HSE06 predicts that RbTl₂Bi₃Te₆ (No. 164) has a calculated least direct gap of 0.86 eV. HSE06 gives Tl2AgCuTe2 (Pmc21) a calculated band gap of 0.82 eV. PBE gives Ag₃V₃O₈ (No. 147) a density of 5.21 g/cm³, an energy above competing phases of 182 meV/atom, a cohesive energy of 5.06 eV/atom and a states at Fermi level of 0.53 per eV per atom. r2SCAN gives YCuSn (No. 194) a volume of 21.7 Å³ per atom. r2SCAN gives SrLu₂ThO₆ (No. 164) a density of 8.90 g/cm³, an energy above competing phases of 128 meV/atom and a cohesive energy of 7.02 eV/atom. r2SCAN predicts that PtCuBe₂ (No. 123) has a formation energy of -0.42 eV per atom. r²SCAN+rVV10 gives Li₃CrF₆ (No. 14) a density of 3.29 g/cm³ and a cohesive energy of 4.57 eV/atom. r²SCAN+rVV10 gives (ClO2)RuF6 (P2/c) a formation energy of -1.34 eV per atom. r2SCAN predicts that K₃AgO₂ (No. 72) has a volume of 20.4 Å³ per atom. As measured, K3AgO2 (P212121) has a volume of 21.24 Å³/atom (diffraction). r²SCAN+U gives V₅O₁₁ (No. 2) a volume of 12.7 Å³ per atom. r2SCAN gives CuP₂O₆ (No. 122) a formation energy of -1.95 eV per atom. HSE06 predicts that α-NaSbS₂ has a calculated least direct gap of 1.58 eV. Experiment gives NaSbS2 (alloy, Fm-3m) a smallest direct gap of 2.0 eV (film, optical absorption). r²SCAN0 gives Mg₂B₆O₁₁ (No. 5) a formation energy of -2.74 eV per atom. r2SCAN gives NaLaMgWO6 (C2/m) a net magnetic moment of 0.00 μB per atom. r²SCAN+U fit to orders predicts that NiCoF₆ (No. 148) has a magnon bandwidth by the fit to orders of 90 meV and a Curie-Weiss temperature by the fit to orders of 149 K. PBEsol, quasi-harmonic to first order predicts that Cs₆HgBiF₂ (No. 225) has a mean linear thermal expansion at 300 K by PBEsol of 44.0 10⁻⁶/K and a mean Grüneisen parameter at 300 K by PBEsol of 1.66. r²SCAN+rVV10 gives Rb₂HgBr₄ (No. 4) a density of 4.47 g/cm³, an energy above competing phases of 15 meV/atom and a cohesive energy of 2.57 eV/atom. r2SCAN predicts that Ba2Cr3NiAs4 (P-1) has a formation energy of -0.72 eV per atom. r²SCAN+U predicts that Na₂Fe₂MoO₅ (No. 2) has a net magnetic moment of 0.90 μB per atom. r2SCAN gives CuFeTeSe (I212121) a largest atomic moment of 3.38 μB, a magnetisation of 0.00 T and a lead of parallel spins over the best other order of -297 meV per magnetic atom. r2SCAN gives LiNiBe₅ (No. 187) a net magnetic moment of 0.00 μB per atom. PBE predicts that Ta₂RuB₂ (No. 127) has a formation energy of -0.67 eV per atom. r²SCAN+U predicts that GaV₂O₄ (No. 141) has a net magnetic moment of 0.00 μB per atom. r2SCAN gives BaSrIr2Sn2 (P4/nmm) a net magnetic moment of 0.00 μB per atom.